First-principles data

Q: What does HSE06 give for the gold hydride AuH (P63mc)?
A: The theoretical band gap Eg is 0.00 eV.

Task: estimate the optB88-vdW+SOC result for the Mn-Fe-Pt-Ni compound MnFePtNi5 (Amm2).
Answer: electronic density of states near the Fermi level (within about 0.2 eV) 0.764 states/eV per atom, maximum atom-resolved spin moment 3.330 μB and magnitude of the largest atomic orbital magnetic moment 0.061 μB

Q: What does r²SCAN give for the potassium indium bromide KInBr3 (R-3)?
A: The compression modulus is 16 GPa.

Task: estimate the SCAN result for VFe (Imma) (remark: doubtful: it includes the strain energy of another functional's geometry).
Answer: heat of formation -0.12 eV/atom

Q: What does HSE06 give for Li2CdSiSe2Te2 (Fmm2)?
A: The theoretical band gap Eg is 1.82 eV.

Q: What does MACE-MPA-0 (machine-learned potential) give for the Y-Cu-Sn compound YCu2Sn2 (P4/nmm) (+2% biaxial strain in the (001) plane)?
A: The strain energy Es is 4.181 meV atom⁻¹ and the mean in-plane normal stress in the tension-positive convention is 1.564 GPa.

Q: What does HSE06 give for the calcium cadmium nitride Ca6Cd2N (Fm-3m) (-0.5% biaxial strain in the (111) plane)?
A: The theoretical band gap Eg is 0.00 eV.

Task: estimate the WC result for Tl2PdF3Br (Amm2).
Answer: electron effective mass 0.92 m₀

Task: estimate the rev-vdW-DF2 result for Sn3Se2Te (P-3m1).
Answer: compression modulus 48 GPa

Q: What does LDA give for the Mo-Rh-Al compound MoRh3Al2 (P4/mmm) (remark: doubtful: it includes the strain energy of another functional's geometry)?
A: The heat of formation is -0.77 eV/atom.

As measured, KNp2Se6 (Immm) has a volume of 26.72 Å³/atom (296 K, diffraction).
Q: What does SevenNet-l3i5 (machine-learned potential) give for the potassium neptunium selenide KNp2Se6 (Immm)?
A: The atomic volume is 27.8 Å3/atom.

Task: estimate the r²SCAN-L result for the Co-In compound CoIn (Pm-3m).
Answer: atomic volume 15.1 Å3/atom

Q: What does HISS+SOC give for the lead cadmium sulfide Pb3Cd2S5 (I4/mmm) (-1.5% biaxial strain in the (100) plane)?
A: The theoretical band gap Eg is 0.65 eV.

Task: estimate the PET-MAD-S 1.6 (machine-learned potential) result for Sr4N2FBr (R-3m).
Answer: compression modulus 50 GPa

Q: What does PBEsol give for Y2In2Ge2N (I4/mmm)?
A: The atomic volume is 21.0 Å3/atom.

Q: What does r²SCAN give for Ru2As2TeSe (P-1) (on the lattice of Fe2As2TeSe)?
A: The theoretical minimum direct band gap is 1.333 eV.

Q: What does MACE-MPA-0 (machine-learned potential) give for the strontium lithium phosphide SrLiP (P63/mmc)?
A: The elastic tensor component C44 is 31.31 GPa, the VRH Poisson's ratio is 0.216, the longitudinal sound speed in the polycrystalline material is 5.356 km s⁻¹, the polycrystalline transverse sound velocity is 3.223 km s⁻¹ and the θD from the mean sound velocity is 376.6 K.

Q: What does r²SCAN give for Ru3Te2 (R32)?
A: The heat of formation is 0.34 eV/atom.

Task: estimate the PBEsol+D3 result for Hg3CdS2Se2 (Cmm2).
Answer: theoretical band gap Eg 0.00 eV

Q: What does HSE06 give for the gold silicide Au6Si (R-3)?
A: The heat of formation is 0.08 eV/atom.

Q: What does HSE12s give for ditungsten carbide (P-31m) (+0.8% uniaxial strain along [0001])?
A: The electronic density of states near the Fermi level (within about 0.2 eV) is 0.486 states/eV per atom.

Task: estimate the r²SCAN result for Co7Ni2Cu (P3m1) (-2.4% uniaxial strain along [0001]).
Answer: atomic volume 10.6 Å3/atom

Q: What does PBEsol give for MnCu3Fe6Al6 (C2)?
A: The magnetic moment per atom is 0.19 μB per atom.

Task: estimate the PBEsol result for the Rh-Pt-Cu compound Rh2Pt3Cu2 (R3m) (on the lattice of Co2Pt3Cu2) (remark: doubtful).
Answer: electronic density of states near the Fermi level (within about 0.2 eV) 1.175 states/eV per atom